Computed values

## fcc cobalt
PBEsol results
mean density of states in a window of roughly ±0.4 eV centred on E_F: 1.115 states/eV per atom
spin polarisation near the Fermi level: -63.32 %
largest single-site spin moment (m_max): 1.682 μB
expt.: Co (cubic close-packed (fcc), nanocrystalline, Fm-3m): ordered moment 1.8 μB (film, 21.6 nm, for Co, 300 K, SQUID magnetometry)

## (100)-oriented orthorhombic PbCd₄Te₅ surface (Imm2, no. 44), slab thickness = 6.9 Å
HSE06 results
surface energy per unit area: 0.21 J/m²

## tetragonal Ga₂Te₅ (digallium pentatelluride) (I4/m, no. 87), Co(Te) defect (4-fold site), site fraction 1/20
PBEsol results
total spin moment per cell: 1 μB
largest single-site spin moment (m_max): 1.121 μB

## monoclinic Li₂NbO₃ (C2/m, no. 12), Mg(Li) defect (site 3 of 3), site fraction 1/12
PBEsol results
remark: doubtful
total spin moment per cell: 0.471 μB
largest single-site spin moment (m_max): 0.065 μB

## (010)-oriented orthorhombic SrAuIn surface (Pnma, no. 62), slab thickness = 7.1 Å
HSE06 results
mean density of states in a window of roughly ±0.2 eV centred on E_F: 0.619 states/eV per atom

## monoclinic ZrTiSn₂S₈ (P2/m, no. 10), Br(S) defect (next to 2 Sn and 1 Ti), site fraction 1/16
vdW-DF results
mean density of states in a window of roughly ±0.4 eV centred on E_F: 0.165 states/eV per atom

## rhombohedral ZrNbFe₃Co (R3m, no. 160)
mBEEF results
remark: not the ground state; doubtful: it includes the strain energy of another functional's geometry
formation energy per atom: -0.13 eV atom⁻¹

## (0001)-oriented rhombohedral MgNiO₃ surface (R3̄, no. 148), slab thickness = 9.0 Å
TASK results
E_vac − E_CBM: 6.00 eV

## (100)-oriented tetragonal Rb₃AuI₂ surface (I4/mmm, no. 139), slab thickness = 7.6 Å
PBEsol results
surface energy per unit area: 0.18 J/m²

## trigonal PtTiNb₂S₈ (P3m1, no. 156), Zr(Nb) defect (site 2 of 2), site fraction 1/8
r2SCAN results
remark: doubtful: it includes the strain energy of another functional's geometry
substitution energy E_sub: -1.56 eV

## Pt8Cu (I4/mmm)
SevenNet-l3i5 (machine-learned potential) results
c44: 82.99 GPa
highest Γ-point phonon frequency of the simulation cell: 160.7 1/cm
Poisson's ratio ν_H in the Hill approximation: 0.375
polycrystalline longitudinal elastic wave velocity v_l: 3.882 km/s
polycrystalline transverse sound velocity: 1.737 km/s
Debye temperature from elastic constants: 234.7 K

## tetragonal MnPt₁₄Pd (P4/mmm, no. 123), V(Pt) (q = 0) defect (site 2 of 5), supercell of 32 atoms
PBEsol results
average displacement of first-nearest-neighbor atoms away from the defect site: -0.054 Å
maximum host-atom displacement: 0.063 Å